| Crystal | Symmetry | System | Functional | Remark | Workfunction [eV] | experiment |
|---|---|---|---|---|---|---|
| barium aluminum silicide Ba3Al2Si2 | - | (010)-oriented slab, roughly 10 angstroms thick | r2SCAN | - | 2.78 | - |
| Sb4S3Te3 | - | Sn substituting for Sb (next to 1 S) in a sheet, 1 in 8 | PW91 | doubtful | 5.61 | - |
| Sn2TiZrS4Se4 | - | two-dimensional (2D) nanosheet | MS2 | doubtful | 6.05 | - |
| ordered Ta0.5Nb0.5P | Imm2 | (100) facet, slab thickness = 6.6 Å | r2SCAN | - | 4.76 | - |
| tungsten chromium nitride WCrN2 | I4mm | (110) facet, slab thickness = 7.8 Å | LDA | doubtful | 4.22 | - |
| marcasite-type RuSb2 | - | (010) facet, slab thickness = 10.0 Å | r2SCAN | - | 4.73 | - |
| iron selenide FeSe | P4/nmm | two-dimensional (2D) nanosheet, 1 ML | PBEsol | doubtful | 4.39 | FeSe (P4/nmm): work function 5.05 eV (on the (001) face, by laser photoemission, on a cleaved crystal) |
| hafnium zirconium carbide HfZrC | Pmn21 | (100) facet, slab thickness = 6.6 Å | r2SCAN | - | 3.11 | - |
| C49 TiSi2 | Cmcm | (001) surface, 5.3 Å film | PBE | - | 4.48 | TiSi2 (Fddd): work function 3.95 eV |
| manganese germanide Mn3Ge | Pm-3m | (111) facet, slab thickness = 4.1 Å | PBE | - | 4.70 | - |
| nickel germanide NiGe | - | (001)-oriented slab, approximately 9 Å thick, with Si on the outermost Ge sites | PBEsol | - | 4.47 | - |
| Heusler InCu2Sc | Fm-3m | (110) facet, slab thickness = 4.5 Å | PBE | - | 3.95 | - |
| Pt | - | (001) facet, slab thickness = 21.8 Å | PBE | - | 5.65 | Pt (Fm-3m): work function 5.36 eV (average over surfaces) |
| CSi3 | R3m | (11-20) facet, slab thickness = 5.0 Å | PBE | - | 4.94 | - |
| NiPtGeSi | Pmn21 | (100) facet, slab thickness = 3.5 Å | PBEsol | - | 4.86 | - |
| LiRuGa2 intermetallic | Fm-3m | (110) facet, slab thickness = 4.3 Å | optB88-vdW | - | 4.01 | - |
| corundum-type Ti2O3 | - | (0001) facet, slab thickness = 9.3 Å | PBE | - | 3.21 | Ti2O3 (R-3c): work function 3.9 eV (single crystal, (10-12) face, UHV cleaved) |
| Co2NiSi6 | P-3m1 | (10-10) surface, 13.1 Å film | PBE | - | 4.86 | - |
| Mo3TiS6Se2 | Cm | two-dimensional (2D) nanosheet, 1 ML | LDA | doubtful | 5.87 | - |
| CoScTeSe | P3m1 | (11-20) facet, slab thickness = 3.7 Å | LDA | - | 4.69 | - |
| HfSTe | - | sheet | r2SCAN | - | 4.97 | - |
| barium strontium copper oxide BaSrCuO3 | Imm2 | (010) facet, slab thickness = 4.0 Å | LDA | - | 3.06 | - |
| hafnium niobium carbide HfNbC2 | R-3m | (10-10) facet, slab thickness = 4.6 Å | PBE | - | 4.17 | - |
| PdPtGeSi | Pmc21 | (010) facet, slab thickness = 12.3 Å | vdW-DF-cx | - | 4.67 | - |